Computed values

When Sc3InAlN5 in R3m (+3% biaxial strain in the (0001) plane, other dimensions held) is calculated with PBEsol, the mh* (harmonic average over directions) is 0.589 mₑ and the half-trace of the in-plane stress tensor (compression negative) is 14.09 GPa. When L12 TiCo3 in Pm-3m is calculated with PBEsol, the DOS within ~0.2 eV of EF is 1.126 states/eV per atom, the spin polarization near the Fermi level is -70.13 % and the maximum site-projected spin moment is 1.107 Bohr magnetons. When AuNi3Sn4 in No. 10 is calculated with PBEsol, the mean distance d_avg of the 8 nearest atoms from the Ni site is 2.605 angstrom. We ran PBEsol on ScGaAlN3 in P3m1 (remark: without LO-TO splitting) and found that its maximum zone-center phonon frequency (no LO-TO splitting) is 701 1/cm. When a 2D form of RuOCl2 (-1% in-plane biaxial strain) is calculated with PBE, the nearest-neighbor distance averaged over all atoms is 2.110 angstrom, the distance between the outermost atomic planes is 3.259 angstrom, the shortest bond length from Cl to its first coordination sphere is 2.403 angstrom and the longest Cl bond length in the first coordination shell is 2.403 angstrom. When MoTiTe4 in No. 123 is calculated with vdW-DF-cx, the magnetic moment is 0.4 μB/atom. We ran PBE on BiIn2GaO6 in No. 146 and found that its elastic Debye temperature θD is 363.2 K. When a 2D form of ReSSe is calculated with PBEsol, the DOS within ~0.2 eV of EF is 0.536 states/eV per atom. We ran PBE on rutile GeO2 and found that its V/N is 10 Å3/atom. In the lab, it shows a volume of 9.26 Å³/atom (diffraction). When ordered MoSe1.25S0.75 in No. 8 (under uniaxial strain of -1% in the [010] direction) is calculated with r2SCAN+D3(BJ), the V/N is 19 Å3/atom. We ran rVV10 on WSeTe in No. 8 (-1.6% (001) biaxial strain) and found that its mh* (harmonic average over directions) is 1.198 mₑ, its E_strained − E_unstrained is 4.296 meV per atom and its half-trace of the in-plane stress tensor (compression negative) is -1.877 GPa. We ran PET-OMat-S (machine-learned potential) on rock-salt ScN (+3% (001) biaxial strain) and found that its softest optical mode frequency at q = 0 (negative if unstable) is 163.5 1/cm. We ran PBE on Nb2CN in R-3m (+3.6% biaxial strain in the (0001) plane, other dimensions held) and found that its DOS within ~0.2 eV of EF is 0.478 states/eV per atom. We ran rigid-ion Morse (force field) on Mg3ZnO4 in Pmm2 (+1.5% biaxial strain in the (010) plane) and found that its V/N is 11 Å3/atom. When Ta2MoCo9 in R3m (+0.8% biaxial strain in the (0001) plane) is calculated with EAM (force field), the V/N is 12 Å3/atom. We ran PBEsol on Sr2Sn2Se3Te3 in No. 8 and found that its V/N is 31 Å3/atom.